Calculated properties

r²SCAN+rVV10 run on SrCaIn4Sb2As2(110) in P2_1/m finished: surface energy = 0.69 J/m2
r²SCANh run on Pb3Cd2O8 in P63mc finished: theoretical band gap = 1.13 eV
HSE06+D3 run on orthorhombic La2TiO5 finished: volume = 15.0 Å³/atom; vs measured: volume 15.32 Å³/atom (diffraction)
r²SCAN+rVV10 run on HfSnS3 in P2_1/c finished: net magnetic moment = 0.00 μB/atom